First-principles data

TiNi2Pt2 (space group C2/m) by HSE06 hybrid DFT → cell volume per atom 13 Å³/atom
Cu2ZnGeSe3Te (space group Cm, #8) by GGA-PBEsol → cell volume per atom 23 Å³/atom
Ir3In (space group Pm-3m, #221) by DFT-LDA → cell volume per atom 15 Å³/atom
Ti6Ga2BC (space group C2/m, #12) by PET-OMAD-S (machine-learned potential) → cell volume per atom 14 Å³/atom
Sr3Sc2O6 (space group I4/mmm, #139), (001) in-plane biaxial strain of +2.4% by GGA-PBEsol → cell volume per atom 15 Å³/atom
Ba2SiO4 (space group P2_1/m, #11) by MACE-MPA-0 (machine-learned potential) → cell volume per atom 19 Å³/atom; vs measured: Ba2SiO4 (Pnma): volume 15.84 Å³/atom (diffraction)
VSbO5 (space group P4/nmm) by rVV10 (remark: doubtful: it relaxed to a cell whose proportions differ from the given one's by over 8%) → cell volume per atom 14 Å³/atom
Au2SiSb (space group R3m, #160) by r2SCAN-L → cell volume per atom 21 Å³/atom